First-principles data

When Bi4 S3 Se2 Te1 (No. 8) is calculated with PBE+D3, the average volume per atom is 28.5 Å³ per atom.

When the (100) surface of BiAlO3 (C2/m) (11.8 Å film) is calculated with DFT (PBE), the specific surface energy is 0.24 J/m2.

When a 2D sheet of beta-triniobium octabromide (2 layers thick) is calculated with PW91, the ionisation energy is 4.36 eV.

When neutral V_Cu in Cu1 Na1 O1 (No. 139) (36-atom supercell, elemental reference states) is calculated with DFT (PBEsol), the formation enthalpy is 1.34 eV.

When Al12 As8 P3 Sb1 (No. 8) is calculated with HSE03, the calculated bandgap is 1.89 eV.

When B_Al in ordered Al0.25Ga0.75N (No. 215) (1 in every 4 substituted) is calculated with r2SCAN meta-GGA, the cell parameter a is 4.424 angstrom, the average nearest-neighbor distance at the 4-coordinate dopant site is 1.653 angstrom and the lattice volume change on a per-atom basis is -3.123 %.

When a (11-20)-oriented surface of wurtzite cadmium(II) oxide (No. 186) (thickness t = 7.3 Å) is calculated with r2SCAN+D4, the calculated minimum vertical band gap is 1.048 eV. Experiment gives bulk CdO (rock salt, Fm-3m) a smallest direct gap of 2.3 eV.

When a (110)-oriented surface of Hf1 N3 Nb1 Ti1 (No. 107) (thickness t = 8.7 Å) is calculated with DFT (PBEsol), the specific surface energy is 1.50 J/m2.

We ran DFT-LDA on a (11-20)-oriented slab of Cu1 Ni1 (approx. thickness: 7 Å, orientation: {110} (parent cubic basis)) and found that its total magnetic moment per atom is 0.20 μ_B/atom.

When the (110) surface of PbBi (P4/mmm) (12.5 Å film) is calculated with DFT (PBE), the specific surface energy is 0.32 J/m2.

When the (100) surface of Cr2AlAs (P21) (4.7 Å film) is calculated with DFT (PBEsol), the specific surface energy is 1.57 J/m2.

When a (001)-oriented surface of Br1 Nb1 Se1 (No. 216) (thickness t = 5.2 Å) is calculated with DFT (PBEsol), the specific surface energy is 0.31 J/m2.

We ran rSCAN on neutral As_Ga (next to 3 As and 1 P) in CuPt-ordered GaP0.5As0.5 (28-atom supercell, elemental reference states) (remark: doubtful: it includes the strain energy of another functional's geometry) and found that its formation enthalpy is 2.54 eV.

We ran DFT (PBE) on a (100)-oriented surface of As1 Fe1 S1 Y1 (No. 129) (thickness t = 4.4 Å) and found that its ionisation energy is 5.07 eV.

We ran DFT (PBEsol) on neutral V_Pt in CaF2-type platinum dialuminide (48-atom simulation cell) and found that its electronic density of states near the Fermi level (within about 0.4 eV) is 0.381 states/eV per atom.

We ran HSE06@PBE on a (11-20)-oriented surface of ordered Cd0.25Zn0.75S (No. 156) (thickness t = 9.8 Å) and found that its electron affinity χ is 3.70 eV.

We ran PET-OMat-S (machine-learned potential) on Fe1 Ni1 (No. 12) and found that its average volume per atom is 11.3 Å³ per atom. Measurements on Fe1 Ni1 (P4/mmm) find a volume of 11.49 Å³/atom (diffraction).

We ran DFT (PBE) on CdMgZn2Se2Te2 (Cmm2) and found that its hole effective mass (harmonic mean over directions) is 0.233 m_0, its G_VRH is 18.05 GPa, its VRH Young's modulus is 47.60 GPa, its maximum zone-centre vibrational frequency of the computational cell is 266.5 cm-1, its ΔE_mix vs. Cmm2 CdZn3Se2Te2 and Cmm2 CdMg3Se2Te2 is 5.105 meV/atom and its isotropic Poisson ratio (VRH) is 0.319.

We ran r2SCAN meta-GGA on Hg_In (6-fold site) in Ga1 In1 O3 (No. 8) (1 in every 6 substituted) (remark: doubtful: it includes the strain energy of another functional's geometry) and found that its ΔE_sub is 5.21 eV.

We ran r2SCAN meta-GGA on neutral N_i in C54 titanium disilicide (36-atom simulation cell, +2.4% equibiaxial strain parallel to (001)) and found that its electronic density of states near the Fermi level (within about 0.4 eV) is 0.328 states/eV per atom.

We ran DFT-LDA on a sheet of Sb2Se2Te (R3m) (3 layers) (remark: doubtful: the gap is so narrow that the bands may be crossed or inverted) and found that its calculated minimum vertical band gap is 0.142 eV.

We ran Stillinger-Weber (force field) on Hg4S2SeTe (Cm) (remark: without LO-TO splitting) and found that its highest phonon wavenumber at q = 0 (without LO–TO splitting) is 334 cm-1.

We ran PW91 on neutral Ga_i in Al2 Ga1 In1 O6 (No. 146) (40-atom supercell, elemental reference states) (remark: doubtful: it includes the strain energy of another functional's geometry) and found that its formation enthalpy is 6.62 eV.

When a (110)-oriented surface of B2 iron rhodium (No. 221) (thickness t = 8.4 Å) is calculated with r2SCAN meta-GGA, the calculated bandgap is 0.00 eV.

When the (11-20) surface of HfNbCN (R3m) (9.6 Å film) is calculated with DFT-LDA (remark: doubtful), the electronic density of states near the Fermi level (within about 0.2 eV) is 0.297 states/eV per atom.

When a (11-20)-oriented surface of wurtzite aluminium phosphide (thickness t = 3.9 Å) is calculated with PBE0@PBE, the electron affinity χ is 3.13 eV.

When a (101)-oriented surface of bismuth oxysulphide (No. 139) (thickness t = 7.3 Å) is calculated with PBE+D3(BJ) (remark: doubtful: it includes the strain energy of another functional's geometry), the specific surface energy is 0.63 J/m2.

We ran DFT (PBE) on a (11-20)-oriented surface of bismuth antimonide (No. 160) (thickness t = 6.7 Å) (remark: doubtful: it includes the strain energy of another functional's geometry) and found that its specific surface energy is 0.40 J/m2.

When Cr1 Si4 W1 (No. 12) is calculated with SevenNet-l3i5 (machine-learned potential), the lowest zone-center optical phonon frequency (negative if imaginary) is 170.0 cm-1.

We ran HSE06@PBE on Hf2SSe3 (P-3m1) and found that its calculated minimum vertical band gap is 1.457 eV. Measurements on Hf2SSe3 (alloy, P-3m1) find a band gap of 1.35 eV (300 K, optical absorption edge).

We ran PET-OMat-S (machine-learned potential) on As3 Co2 Ni2 P1 (No. 25) and found that its ΔHf is -0.31 eV/atom.

When a sheet of CaH2O2 (P-3m1) (3 layers) is calculated with r2SCAN+D3(BJ), the energy of cleavage is 0.53 J/m2.